K2Sb2SSe3 (P1) was studied in HSE12s, where its computed minimum direct energy gap equals 2.056 eV.

orthorhombic MgHfTiO$_{5}$ (#36) (+2.4% (001) biaxial strain) was studied in GLLB-SC, where its computed minimum direct energy gap equals 5.323 eV.

Within GFN1-xTB (tight binding), rhombohedral GeSi$_{12}$C (#160) (+1.5% (0001) biaxial strain) (remark: doubtful: the gap is so narrow that the bands may be crossed or inverted) is found to have a computed minimum direct energy gap of 0.290 eV.

cubic SrHfPb$_{2}$O$_{6}$ (#216) was studied in LDA, where its computed minimum direct energy gap equals 2.862 eV.

Within GGA-PBEsol, Mg3Zn3S4Te2 (P3m1) (remark: doubtful: the gap is so narrow that the bands may be crossed or inverted) is found to have a computed minimum direct energy gap of 0.072 eV.

monoclinic C$_{6}$H$_{9}$InF$_{3}$NO (#14) was studied in RS-DDH, where its computed minimum direct energy gap equals 6.681 eV.

Within HSE, CdZn5Se4Te2 (P31m) is found to have a computed minimum direct energy gap of 1.893 eV.

tetragonal Y$_{2}$SeO$_{6}$ (#121) ((110) plane strained biaxially by -3%, remaining dimensions unchanged) was studied in HSE, where its computed minimum direct energy gap equals 5.786 eV.

C10H9N3 (P-1) (at 1 GPa) was studied in DD-RSH-CAM, where its computed minimum direct energy gap equals 5.088 eV.

Within r²SCAN, monoclinic C$_{7}$H$_{5}$P (#7) is found to have a computed minimum direct energy gap of 3.519 eV.

Within HSE, monoclinic Bi$_{2}$ScS$_{4}$I (#12) is found to have a computed minimum direct energy gap of 2.480 eV.

cubic LiZrRhSi (#216) was studied in HSEsol, where its computed minimum direct energy gap equals 2.643 eV, its reciprocal of the direction-averaged inverse hole effective mass equals 0.831 mₑ, its Hill shear modulus equals 86.78 GPa, its isotropic Young's modulus in the Voigt–Reuss–Hill (VRH) scheme equals 222.2 GPa, its elastic stiffness constant C$_{11}$ equals 247.6 GPa and its elastic stiffness constant C$_{12}$ equals 129.0 GPa.

C2H6Cl2SO (P21) (at 4 GPa) was studied in DD-r2SCANH, where its computed minimum direct energy gap equals 4.749 eV.

Within HSE06+D3(BJ), monoclinic C$_{2}$H$_{4}$O$_{2}$SSe (#7) (P = 1.5 GPa) is found to have a computed minimum direct energy gap of 4.435 eV and a reciprocal of the direction-averaged inverse hole effective mass of 1.345 mₑ.

Within mBJ, rhombohedral Pb$_{3}$MgSe$_{4}$ (#166) is found to have a computed minimum direct energy gap of 1.096 eV.

Within MGGAC, monoclinic PbMgSn$_{2}$SeS$_{3}$ (#8) (constrained to the PbCdSn$_{2}$SeS$_{3}$ lattice) is found to have a computed minimum direct energy gap of 1.258 eV.

Within PBE0, SnZnAg2STe3 (Cm) (+2% equibiaxial strain in (001)) is found to have a computed minimum direct energy gap of 1.038 eV.

Experiment gives SiC (3C, F-43m) at ambient pressure a smallest direct gap of 6.0 eV (298 K). Within HSE, 21R-silicon carbide (#160) (P = 8 GPa) is found to have a computed minimum direct energy gap of 3.990 eV.

In the lab, As2S3 (phase not stated) shows a smallest direct gap of 2.9 eV (single crystal, 10 K, strong direct-transition edge, optical absorption). Within GW (G0W0 from HSE06), orpiment (arsenic trisulfide) is found to have a computed minimum direct energy gap of 3.304 eV.

When Se (P3221) is measured, the smallest direct gap is 1.95 eV (at an unstated temperature). trigonal Se (P3221) was studied in HSE, where its computed minimum direct energy gap equals 1.088 eV.

Within r²SCAN, orthorhombic PbMgSe$_{2}$ (#26) is found to have a computed minimum direct energy gap of 2.409 eV.

orthorhombic Si$_{2}$CN$_{4}$ (#41) was studied in LDA, where its computed minimum direct energy gap equals 4.258 eV.

Within HSE12s, orthorhombic KNa$_{2}$Bi (#59) is found to have a computed minimum direct energy gap of 0.317 eV.

Within GGA-PBEsol, orthorhombic Cs$_{2}$Na$_{2}$HfSe$_{4}$ (#21) is found to have a computed minimum direct energy gap of 2.681 eV.

Ba4Ta2O9 (P63/m) was studied in B1WC, where its computed minimum direct energy gap equals 5.550 eV.

Cs5KAs2 (P-6m2) was studied in r²SCAN (remark: doubtful: the gap is so narrow that the bands may be crossed or inverted), where its computed minimum direct energy gap equals 0.441 eV.

NaMg2AlSe4 (I-42m) was studied in HSE, where its computed minimum direct energy gap equals 3.539 eV.

Within HSE06+D3(BJ), triclinic C$_{10}$H$_{5}$ClO$_{3}$ (#2) (P = 2 GPa) is found to have a computed minimum direct energy gap of 3.867 eV.

Within evGW@r2SCAN, cubic potassium hexabromotellurate (-3% axial strain in the [001] direction) is found to have a computed minimum direct energy gap of 4.086 eV.

Within mBJ, orthorhombic Sc$_{2}$TaVO$_{8}$ (#38) is found to have a computed minimum direct energy gap of 3.946 eV.

Within GGA-PBEsol, rhombohedral Be$_{3}$Zn$_{4}$S$_{5}$Se$_{2}$ (#160) (+4.5% shear, axes [1-100] and [0001]) is found to have a computed minimum direct energy gap of 2.568 eV.

orthorhombic lead zirconate (#38) was studied in EV93, where its computed minimum direct energy gap equals 3.368 eV.